Calculations on tetragonal NbHg₂ in I4/mmm, tetragonal with optB86b-vdW yield a V/N of 20 Å³/atom. With GGA-PBEsol, we obtain for cubic Hf (hafnium) in I4̄3d, cubic a V/N of 22 Å³/atom. Measurements on Hf (P63/mmc) find a volume of 22.38 Å³/atom (diffraction).